Computed values

Ga4P3N (Cm) (+2.4% biaxial strain in the (010) plane) was studied in PBE, where its volume equals 19.1 Å³/atom.
Sc2PBr (P4/mmm) (at 4 GPa) was studied in rSCAN, where its volume equals 17.9 Å³/atom.
Within PBEsol, Au2Ni2Pd2InGe (P3m1) (at 3 GPa) is found to have a volume of 15.0 Å³/atom.
Within PET-OMAD-S (machine-learned potential), Be2Zn3Se2Te3 (#160) is found to have a volume of 23.4 Å³/atom.
Within WC, PtPdZn2 (#47) is found to have a volume of 13.9 Å³/atom.
TiSi (titanium monosilicide) (#65) (-1.2% strain applied along the [001] axis) was studied in PBEsol, where its volume equals 14.1 Å³/atom.
hcp yttrium (#194) was studied in PBEsol, where its volume equals 31.3 Å³/atom. When Y (P63/mmc) is measured, the volume is 33.01 Å³/atom (diffraction).
Within PET-OMat-S+D3(BJ) (machine-learned potential), In2GaAsSb2 (#156) is found to have a volume of 30.8 Å³/atom.
Within rSCAN, ordered AlP0.6As0.4 (#119) is found to have a volume of 21.4 Å³/atom.
PdNiSi2 (Pmn21) (+2% biaxial strain in the (010) plane) was studied in LDA, where its volume equals 13.3 Å³/atom.
Within CHGNet 0.3.0 (machine-learned potential), MgMnOS (#8) (+1.2% strain applied along the [100] axis) is found to have a volume of 14.4 Å³/atom.
Within GFN1-xTB (tight binding), Ga3PAs2 (#156) is found to have a volume of 23.5 Å³/atom.
Within PBEsol, Na5LiF6 (C2/m) (-0.5% uniaxial strain along [100]) is found to have a volume of 11.7 Å³/atom.
Within PET-MAD-S 1.6 (machine-learned potential), Ta3AlC2 (#194) (-2% strain applied along the [1-100] axis) is found to have a volume of 13.1 Å³/atom. When unstrained Ta3AlC2 (P63/mmc) is measured, the volume is 13.18 Å³/atom (293 K, diffraction).
HfWCSi (#160) (+2% strain applied along the [1-100] axis) was studied in PBEsol, where its volume equals 14.1 Å³/atom.
Within r2SCAN+D3(BJ)-ATM, CaZnO2 (#160) (R3m configuration, 38% heteroatomic pairs) is found to have a volume of 11.5 Å³/atom.